compound; symmetry; system; functional; remark; result; expt.
In4SnO8; C2/m; -2.4% uniaxial strain along [001], other dimensions held; DFT-r2SCAN; -; "mean distance to the nearest neighbour 2.039 Å; shortest distance from Sn to its first shell of neighbours 1.993 Å; longest distance from Sn to its first shell of neighbours 2.125 Å"; -
ordered Hf0.5Zr0.5B2; Pmmm; -; DFT (LDA); -; theoretical band gap 0.0 eV; -
CuAuIn2S4; I-4; -; M06-2X; -; theoretical band gap 3.5 eV; -
ScTlSSe; P-6m2; -; r2SCAN+rVV10; doubtful; mean electron effective mass 0.46 m_e; -
Ba3ZnN2O; P4/mmm; -; LAK; doubtful: it includes the strain energy of another functional's geometry; formation energy -1.2 eV/atom; -
BaSi2; I41/amd; -; r2SCAN-L; -; volume 26 Å³/atom; BaSi2 (P-3m1): volume = 25.20 Å³/atom (diffraction)
SiGe3C4; P-43m; -; RPA@r2SCAN; -; formation energy 0.1 eV/atom; -
TiAl3; P-1; -; DFT-r2SCAN; -; volume 16 Å³/atom; -
Ga3NAs2; P3m1; -1.2% biaxial strain in the (10-10) plane; DFT-HSE06; -; theoretical band gap 0.0 eV; -
Na2MgSiSe4; I-42m; -; DFT-HSE06; -; formation energy -1.1 eV/atom; -
chalcopyrite CuBSe2; I-42d; +1.5% biaxial strain in the (001) plane; rVV10; -; "energy relative to the unstrained cell 2.863 meV/atom; mean in-plane stress, positive in tension 1.709 GPa"; -
HfIrSi2; Pmn2_1; -; TM; -; density of states within about 0.2 eV of the Fermi level 0.399 states/eV per atom; -
TiCuAl4; P4/mmm; -; EAM (force field); doubtful: it relaxed to a cell whose proportions differ from the given one's by over 8%; volume 19 Å³/atom; -
Hg4SSe2Te; I-42m; -; PET-OMat-S (machine-learned potential); -; bulk modulus 40 GPa; -
NiCuSn4; P4/mmm; -; rSCAN; doubtful: it includes the strain energy of another functional's geometry; formation energy 0.0 eV/atom; -
Hg2Zn3S4Se; R3m; -; PET-OMAD-S (machine-learned potential); -; "lowest optical phonon at the zone centre (negative if imaginary) 20.97 cm⁻¹; mean lattice thermal conductivity at 300 K 1.307 W/(m K); lattice thermal conductivity across the c axis at 300 K 1.739 W/(m K); lattice thermal conductivity along the c axis at 300 K 0.444 W/(m K); mean lattice thermal conductivity at 300 K with a single isotope of each element 1.335 W/(m K)"; -
CrB-type zirconium monosilicide; -; +3% biaxial strain in the (010) plane; MACE-MPA-0 (machine-learned potential); -; lowest optical phonon at the zone centre (negative if imaginary) 114.2 cm⁻¹; -
RuTiCN; Amm2; -; BEEF-vdW; -; volume 10 Å³/atom; -
Ca2Zn2SiGe; C2/m; -; DFT-PBEsol; -; volume 21 Å³/atom; -
AgCd2AlTe4; I-42m; +3% biaxial strain in the (001) plane, other dimensions held; DFT-PBEsol; -; "energy relative to the unstrained cell 16.17 meV/atom; mean in-plane stress, positive in tension 2.522 GPa"; -
WMo2S5Se; P3m1; -; rVV10; -; "elastic constant C13 16.23 GPa; elastic constant C33 52.44 GPa; elastic constant C44 14.87 GPa; Poisson's ratio (Hill average) 0.239"; -
B5N4P; I-4; -; DFT-r2SCAN; doubtful; mean electron effective mass 0.36 m_e; -
Ru3AgCu2; P4/mmm; -; DFT-PBEsol; -; formation energy 0.5 eV/atom; -
ordered Ga0.5Al0.5As; P3m1; +1.5% biaxial strain in the (0001) plane; DFT-PBEsol; -; volume 23 Å³/atom; -
FePdPt2; P4/mmm; -0.75% uniaxial strain along [110]; EAM (force field); -; volume 14 Å³/atom; -
ordered GaP0.8Sb0.2; R3m; at 3 GPa; DFT-r2SCAN; -; "lattice constant a 3.901 Å; lattice constant c 47.95 Å; density 4.684 g/cm³; mean distance to the nearest neighbour 2.355 Å; shortest distance from P to its first shell of neighbours 2.315 Å; longest distance from P to its first shell of neighbours 2.371 Å"; -
Pb5SnS5Te; P3m1; -2% biaxial strain in the (11-20) plane; r2SCAN+rVV10; without LO-TO splitting; highest zone-center phonon frequency 247 cm-1; -
ZrGaZn2; I4/mmm; on the lattice of ZrGaAl2; DFT-PBEsol; -; lowest optical phonon at the zone centre (negative if imaginary) 16.21 cm⁻¹; -
Mg2AgZn2Hg; C2/m; +2.25% biaxial strain in the (001) plane; HISS; without LO-TO splitting; highest zone-center phonon frequency 233 cm-1; -
MgZn3O2S2; C2; -; HISS; -; bulk modulus 106 GPa; -
RbSiH2; C2; -1% biaxial strain in the (100) plane; MS0; -; "energy relative to the unstrained cell 0.368 meV/atom; mean in-plane stress, positive in tension -0.195 GPa"; -
MoV2B6; P6/mmm; -; MS2; doubtful: it includes the strain energy of another functional's geometry; formation energy -0.5 eV/atom; -